[DFT-PBEsol] gold aluminum sulfide AuAlS₂ [C2/c], +1.5% biaxial strain in the (001) plane: strain energy per atom = 3.228 meV atom⁻¹, avg. in-plane stress (+ = tension) = 1.868 GPa
[DFT-PBEsol] intermetallic V₃Mo [P4/mmm]: volumetric mass density = 7.652 g/cm^3, mean nearest-neighbour (NN) spacing = 2.598 Å, unit-cell edge length a = 4.240 Å, cell parameter along the c axis = 3.002 Å, mean bond length between the Mo site and its 8 nearest neighbours = 2.598 Å
[DFT (r2SCAN)] cadmium zinc selenide Cd₃Zn₄Se₇ [R3] (remark: without LO-TO splitting): highest phonon wavenumber at q = 0 (without LO–TO splitting) = 212 cm^-1
[MS2] calcium magnesium oxide CaMgO₂ [P4/nmm]: V/N = 13 Å^3/atom
[evGW0@r2SCAN] monoclinic ZrO₂: computed Eg (direct) = 5.495 eV; vs measured: smallest direct gap = 5.3 eV (monoclinic, electron energy loss spectroscopy)
[PET-OMAD-S (machine-learned potential)] RbCdClBr₂ [P2₁/m], +1.5% biaxial strain in the (001) plane: V/N = 32 Å^3/atom
[DFT (r2SCAN)] In₇P₂As₃Sb₂ [R3m], -2.25% uniaxial strain along [1-100]: V/N = 29 Å^3/atom
[r2SCAN+SOC] ZrTiCu2Si4 [P4mm]: computed band gap = 0.0 eV
[DFT-PBEsol] TiNiSi4 [R-3m], +0.75% uniaxial strain along [11-20]: lowest zone-center optical phonon frequency (negative if imaginary) = 153.4 cm^-1
[HISS] Ga₇P₂N₄Sb [R3m]: computed band gap = 0.0 eV
[DFT-PBEsol] Tl2SrPbBr6 [R3]: average high-frequency dielectric constant = 4.054, direction-averaged n(0) = 2.014, birefringence (ne − no) = -0.039
[DFT-PBEsol] gold cobalt nickel oxide Au₃CoNi₂O₆ [C2/m] (remark: not the ground state): V/N = 11 Å^3/atom